Calculated properties

Ag3CrO3 (silver chromium oxide) [P4_2/mnm] by PBE+U => formation energy -0.77 eV per atom
ZrMoSe3Te [P3m1], -2.4% biaxial strain in the (0001) plane by DFT (LDA) => density of states within about 0.2 eV of the Fermi level 0.549 states/eV per atom
ordered Sn0.5Si0.125Ge0.375 [P3m1], +3% biaxial strain in the (0001) plane by PET-MAD-S 1.6 (machine-learned potential) => volume 29.9 Å³ per atom
B1 tin carbide by DFT-r2SCAN => elastic constant C44 133.2 GPa, Poisson's ratio (Hill average) 0.206, longitudinal speed of sound in a polycrystal 6.031 km/s, transverse speed of sound in a polycrystal 3.671 km/s, elastic Debye temperature 507.9 K
Pt4Pd3NiSi8 (platinum palladium nickel silicide) [Pm] by DFT-r2SCAN => density of states within about 0.4 eV of the Fermi level 0.249 states/eV per atom
bismuth(III) sulfide, free-standing 2D crystal, on the lattice of Bi2Se3 by DFT-PBE => ionization potential 6.52 eV
FeNi intermetallic [Pm-3m] by SCAN => density of states within about 0.2 eV of the Fermi level 1.183 states/eV per atom, mean Fermi velocity 3.390 10⁵ m/s, spin polarisation near the Fermi level -76.38 %, largest spin moment on one atom 3.030 μB [experimental value: FeNi (alloy, Fm-3m): ordered moment 2.6 μB (for Fe, neutron diffuse scattering)]
platinum diselenide, free-standing 2D crystal, +1.2% uniaxial strain in its plane, at right angles to a shortest lattice vector by DFT-PBEsol (remark: doubtful) => mean electron effective mass 0.28 electron masses
Ga7P6As [R3m] by PET-MAD-S 1.6 (machine-learned potential) (remark: without LO-TO splitting) => highest zone-center phonon frequency 382 cm⁻¹
LuYOsMg [F-43m], -0.8% uniaxial strain along [110] by revPBE => density of states within about 0.2 eV of the Fermi level 0.600 states/eV per atom, mean Fermi velocity 4.538 10⁵ m/s
ZrNbN2 (zirconium niobium nitride) [P4/mmm] by RPBE => density of states within about 0.2 eV of the Fermi level 0.454 states/eV per atom, mean Fermi velocity 8.314 10⁵ m/s
Cu2Sb-type dimanganese antimonide, +3% uniaxial strain along [001] by DFT-PBE => net magnetic moment 0.00 μB per atom [experimental value: unstrained Mn2Sb (tetragonal, P4/nmm): saturation moment per atom 0.627 μB]
HfTiN2 [P4/mmm], +2% biaxial strain in the (001) plane by LAK => density of states within about 0.2 eV of the Fermi level 0.431 states/eV per atom, mean Fermi velocity 7.108 10⁵ m/s, mean in-plane stress, positive in tension 10.78 GPa
B2 ErZn, +2% uniaxial strain along [110], other dimensions held by DFT-PBEsol => net magnetic moment 1.19 μB per atom
NaLiTaNbO6 [C2], +2% biaxial strain in the (100) plane, other dimensions held by DFT-PBE (remark: doubtful) => mean electron effective mass 3.32 electron masses
In6PAs3Sb2 [P3m1], +2.4% biaxial strain in the (0001) plane by DFT-PBE => lattice constant a 4.162 Å, lattice constant c 20.48 Å, density 6.422 g/cm³, mean distance to the nearest neighbour 2.886 Å, strain normal to the (0001) plane -2.709 %